DFT results

compound & symmetry & case & functional & remark & result & observed \\
\hline
Pd$_{4}$Si$_{3}$Ge & R3, rhombohedral & - & revPBE & doubtful: it includes the strain energy of another functional's geometry & formation enthalpy -0.3 eV per atom & - \\
Zn$_{6}$SSe$_{5}$ & P3m1, trigonal & neutral point defect V$_\text{Zn}$ (site 3 of 6), 48 atoms per supercell & DFT-LDA & doubtful & net spin magnetic moment per cell 0.026 μ_B & - \\
Sn$_{3}$GeF$_{8}$ & C2, monoclinic & - & PET-MAD-S 1.6 (machine-learned potential) & - & modulus of rigidity (Hill average) 6.58 GPa; E$_{Hill}$ 17.22 GPa; highest zone-center phonon frequency of the computed cell 494.8 cm-1; energy of mixing ΔE$_{mix}$ (reference states: SnF$_{2}$ and GeF$_{2}$, both in space group P41212) -1.286 meV/atom; Poisson's ratio ν$_{H}$ in the Hill approximation 0.308; v$_{L}$ (polycrystal) 2.275 km s⁻¹ & - \\
TiCrSe$_{2}$(11-20) surface & P-3m1, trigonal & 7.1 Å thick & DFT (PBE) & - & E$_{vac}$ − E$_{F}$ 4.1 eV & - \\
zincblende gallium(III) antimonide(110) surface & - & 12.8 Å thick & PBE+D3(BJ) & - & IP 4.5 eV & ionisation energy 4.76 eV (single crystal, (110) face, photoelectric threshold) \\
AgAu2 & Immm & (010) surface, 10.2 Å film & DFT (PBEsol) & - & mean nearest-neighbour distance 2.845 angstrom; extent of the slab's atomic coordinates along the surface normal 8.126 angstrom; shortest nearest-neighbor distance 2.833 angstrom & - \\
LaLuO3 & P3m1 & (11-20) surface, 3.8 Å film & DFT (PBEsol) & doubtful: it includes the strain energy of another functional's geometry & E$_{surf}$ 1.0 J/m² & - \\
In3AlP4 & P3m1 & - & DFT (PBEsol) & - & computed bandgap energy 1.0 eV & In3AlP4 (alloy, P63mc): band gap 2.05 eV (nanostructure, 300 K, cathodoluminescence) \\
brucite-type CdH$_{2}$O$_{2}$ & - & - & rev-vdW-DF2 & - & computed direct gap E$_{g}$,dir 1.980 eV & - \\
manganese aluminium boride MAB phase(100) surface & - & 10.1 Å thick & DFT (PBE) & - & electronic DOS in a window of about ±0.2 eV centered on the Fermi energy 0.507 states/eV per atom; spin polarization near the Fermi level 17.55 %; maximum local spin moment 2.584 μ_B & - \\
ZrGeO$_{4}$ (zirconium orthogermanate) & I4$_{1}$/a, tetragonal & - & DFT (PBEsol) & - & cell length a 4.869 angstrom; c-axis length 10.54 angstrom; mass per unit volume 6.061 g/cm^3; mean nearest-neighbour distance 1.840 angstrom; shortest nearest-neighbor distance 1.780 angstrom & a = 4.866, c = 10.55 Å (X-ray diffraction) \\
PdNiGe$_{2}$(010) surface & Pmn2$_{1}$, orthorhombic & 16.7 Å thick & DFT (PBEsol) & - & electronic DOS in a window of about ±0.2 eV centered on the Fermi energy 0.413 states/eV per atom & - \\
BiS$_{2}$ (bismuth disulfide) & C2/m, monoclinic & (001) surface plane, 13.2 Å thick & DFT (PBEsol) & - & mean nearest-neighbour distance 2.426 angstrom; extent of the slab's atomic coordinates along the surface normal 11.90 angstrom; shortest nearest-neighbor distance 2.075 angstrom & - \\
CoNi$_{2}$Si$_{6}$(100) surface & Immm, orthorhombic & 7.5 Å thick & DFT-LDA & - & E$_{vac}$ − E$_{F}$ 5.1 eV & - \\
NbMoW$_{2}$Te$_{8}$ & Pm, monoclinic & - & DFT-LDA & - & electronic DOS in a window of about ±0.4 eV centered on the Fermi energy 0.332 states/eV per atom & - \\
InF3 & R-3c & (11-20) surface, 13.5 Å film & r²SCAN+D4 & - & electron affinity 6.4 eV & - \\
Ta (elemental tantalum) & Im-3m, cubic & neutral point defect Ta$_\text{i}$, 32-atom cell, chemical potentials of the pure elements & MACE-MPA-0 (machine-learned potential) & - & formation enthalpy 6.9 eV & - \\
alpha-germanium(II) telluride & R3m, rhombohedral & neutral point defect V$_\text{Ge}$, in-plane strain: +1% biaxial, plane: (0001), cell size: 32 atoms, μ_Te at the Te-rich limit & DFT (PBEsol) & - & formation enthalpy 0.5 eV & - \\
Heusler MnCo$_{2}$Sb(110) surface & - & 4.2 Å thick & DFT-LDA & - & electronic DOS in a window of about ±0.2 eV centered on the Fermi energy 1.309 states/eV per atom; spin polarization near the Fermi level -24.75 %; maximum local spin moment 3.812 μ_B & - \\
TaNbCN & P-6 & P substituting for C, 11.1% P & r2SCAN meta-GGA & - & cell length a 5.316 angstrom; c-axis length 5.922 angstrom; avg. dopant–NN distance (5 neighbors) 2.398 angstrom; ΔV/V (per-atom volumes) 2.320 % & - \\
TiNbC & P3m1 & (11-20) surface, 6.1 Å film & PET-OMAD-S (machine-learned potential) & - & E$_{surf}$ 3.0 J/m² & - \\
CoNiIn$_{2}$ & P4/mmm, tetragonal & - & DFT (PBEsol) & - & cell length a 3.109 angstrom; c-axis length 6.113 angstrom; mass per unit volume 9.759 g/cm^3; mean nearest-neighbour distance 2.675 angstrom; shortest nearest-neighbor distance 2.672 angstrom & - \\
CsHgF$_{3}$ & P4/mmm, tetragonal & neutral point defect V$_\text{F}$ (site 1 of 2), (001)-oriented, in-plane biaxial strain of +2%, supercell size 30 atoms & DFT (PBE) & - & mean outward NN displacement Δr around the defect 0.020 angstrom; largest host-atom relaxation distance 0.288 angstrom & - \\
Ga2SeS & P63mc & sheet, 2 layers & HSE06@PBE & doubtful & electron affinity 3.4 eV & - \\
MgZnO2 & Pmc21 & (010) surface, 11.2 Å film & DFT (PBEsol) & - & computed direct gap E$_{g}$,dir 1.725 eV & MgZnO2 (alloy, P63mc): band gap 4.5 eV (film) \\
TiNiSi2 & Pmmn & (001) surface, 14.5 Å film & RPBE & - & E$_{vac}$ − E$_{F}$ 3.2 eV & - \\
Ba2CuO3 & Immm & (010) surface, 4.1 Å film & PBE+D3(BJ) & - & E$_{vac}$ − E$_{F}$ 2.9 eV & - \\
CsRbSnClI5 & Imm2 & - & AM05 & - & average volume per atom 45 A^3/atom & - \\
2H-zinc monosulfide(11-20) surface & - & 3.8 Å thick & DFT (PBE) & - & E$_{surf}$ 0.3 J/m² & - \\
TiSn3S4Se4 & Cm & P substituting for S (site 2 of 3), 1 in 8 & r2SCAN meta-GGA & - & cell length a 13.06 angstrom; cell parameter along the b axis 7.569 angstrom; c-axis length 7.688 angstrom; avg. dopant–NN distance (3 neighbors) 2.350 angstrom; ΔV/V (per-atom volumes) 4.780 % & - \\
ZnSiN$_{2}$ (zinc silicon nitride) & R-3m, rhombohedral & (11-20) surface plane, 4.3 Å thick & MACE-MPA-0 (machine-learned potential) & - & E$_{surf}$ 1.8 J/m² & - \\
HfZrTi$_{6}$Si$_{8}$ & Cmmm, orthorhombic & - & DFT (PBEsol) & - & formation enthalpy -0.6 eV per atom & - \\